First-principles data

[LDA] Mg2ZnCl6 in C2/m: calculated smallest valence-to-conduction band gap at the same k-point = 4.464 eV
[PBE0@PBE] SiO2 in P6222, +1.5% biaxial strain in the (0001) plane: calculated smallest valence-to-conduction band gap at the same k-point = 8.439 eV; vs experimental value: unstrained SiO2 (P42/mnm): optical gap = 8.75 eV (single crystal, 290 K, optical absorption threshold)
[PBEsol] TiS2 (titanium(IV) sulfide), ultrathin sheet, in the unit cell of SnS2: calculated smallest valence-to-conduction band gap at the same k-point = 0.581 eV
[HSE06@PBE] ZrSnS4 in P3m1, applied [1-100]–[0001] shear of +3%: calculated smallest valence-to-conduction band gap at the same k-point = 2.493 eV
[rev-vdW-DF2] SnF4 (tin tetrafluoride) in I4/mmm, under biaxial strain of +1.6% in the (001) plane, other dimensions fixed: calculated smallest valence-to-conduction band gap at the same k-point = 3.213 eV
[PBE] SnC (tin carbide) in P6_3mc: calculated smallest valence-to-conduction band gap at the same k-point = 1.271 eV
[revPBE] Zn2PI in R3m: calculated smallest valence-to-conduction band gap at the same k-point = 1.006 eV
[PBE] C in Fd-3m: calculated smallest valence-to-conduction band gap at the same k-point = 5.587 eV; vs experimental value: smallest direct gap = 7.02 eV (diamond, single crystal, 295 K, reflectance)
[HSE06@PBE] ordered InSe0.5S0.5 in P6_3mc, at 1 GPa: calculated smallest valence-to-conduction band gap at the same k-point = 1.263 eV
[PBE] PbSi7C8 in P3m1, -3% uniaxial strain along [0001] (remark: doubtful: the gap is so narrow that the bands may be crossed or inverted): calculated smallest valence-to-conduction band gap at the same k-point = 1.363 eV
[HSE06@PBE] Sr2BiAsO6 in I4/m, ε_biax = -1.5% in the (001) plane: calculated smallest valence-to-conduction band gap at the same k-point = 3.713 eV
[HSE03] GeBi3SbS7 in P3m1: calculated smallest valence-to-conduction band gap at the same k-point = 0.909 eV
[GW (G0W0 from PBE)] cubic BaSnO3 in Pm-3m: calculated smallest valence-to-conduction band gap at the same k-point = 1.971 eV; vs experimental value: smallest direct gap = 3.57 eV (cubic perovskite, single crystal, 300 K, STEM-EELS)
[HSE06@PBE] GeF2 (germanium difluoride) in P2_12_12_1, +4.5% strain applied along the [001] axis: calculated smallest valence-to-conduction band gap at the same k-point = 5.562 eV
[r²SCAN] Sr2ScNbO6 in Amm2: calculated smallest valence-to-conduction band gap at the same k-point = 2.068 eV
[HSE06] La2YAlO6 in R-3, in the unit cell of La2ScAlO6: calculated smallest valence-to-conduction band gap at the same k-point = 6.461 eV